Pd3FePt4 (P4/mmm), on the lattice of Mn3FePt4
functional: optB88-vdW
calculated energy band gap: 0.00 eV

Nb3Mo13 (Amm2)
functional: GAM
calculated energy band gap: 0.00 eV

CaPdO3 (P63mc)
functional: GW (G0W0@r2SCAN)
calculated energy band gap: 3.38 eV

Hg3Be2S5 (R3m), ε_[0001] = -2%, uniaxial
functional: TASK
calculated energy band gap: 1.11 eV

HgCd2Te3 (Cm), on the lattice of HgZn2Te3
functional: MN15
calculated energy band gap: 2.18 eV

SnSiO3 (P2/c)
functional: DD-RSH-CAM
calculated energy band gap: 4.25 eV

Li2CdTl (F-43m)
functional: DFT-r2SCAN
calculated energy band gap: 0.00 eV

Li3SbTe4 (Cmmm)
functional: DFT-r2SCAN
calculated energy band gap: 0.00 eV

MnCoGe (P-62m)
functional: DFT-PBEsol
calculated energy band gap: 0.00 eV

LiYTi2O6 (R3)
functional: r2SCAN+rVV10
calculated energy band gap: 3.63 eV

CaZnSiGeN4 (I-4), (001) in-plane biaxial strain of +2%
functional: GLLB-SC
calculated energy band gap: 3.63 eV

Cd2InSbO6 (R3), keeping the Mg2InSbO6 lattice
functional: RS-DDH
calculated energy band gap: 3.76 eV

BaSrO4 (C2/m)
functional: DFT-HSE06
calculated energy band gap: 4.72 eV

N2Se3O (Cc)
functional: HSEsol
calculated energy band gap: 2.29 eV

TaNi3 (Pmmn), -1.5% biaxial strain in the (001) plane
functional: DFT-r2SCAN
calculated energy band gap: 0.00 eV

ZrRh4Ga3 (R-3m)
functional: DFT (LDA)
calculated energy band gap: 0.00 eV

Be2Zn3S5 (R3m)
functional: DFT-r2SCAN
calculated energy band gap: 3.25 eV

4H-SnS2 (P63mc), at 4 GPa
functional: HSE06+D3(BJ)
calculated energy band gap: 1.76 eV
experiment: SnS2 (4-layer polytype, P63mc) at ambient pressure: band gap = 2.22 eV (optical absorption)

ZnCuAg3 (Cm), keeping the ZnAuAg3 lattice
functional: DFT-r2SCAN
calculated energy band gap: 0.00 eV

Li4NCl (R-3m), +1.5% biaxial strain in the (10-10) plane
functional: PBE0@PBE
calculated energy band gap: 3.55 eV

V2MoSn (Ama2), +0.75% biaxial strain in the (010) plane
functional: BEEF-vdW
calculated energy band gap: 0.00 eV

KNiCl3 (Pm-3m), keeping the KHgCl3 lattice
functional: SCAN+rVV10
calculated energy band gap: 1.22 eV

TiNi2Al5 (P2/m)
functional: DFT (LDA)
calculated energy band gap: 0.00 eV

LiScPdGe (P-43m), -0.5% biaxial strain in the (111) plane
functional: DFT-r2SCAN
calculated energy band gap: 0.00 eV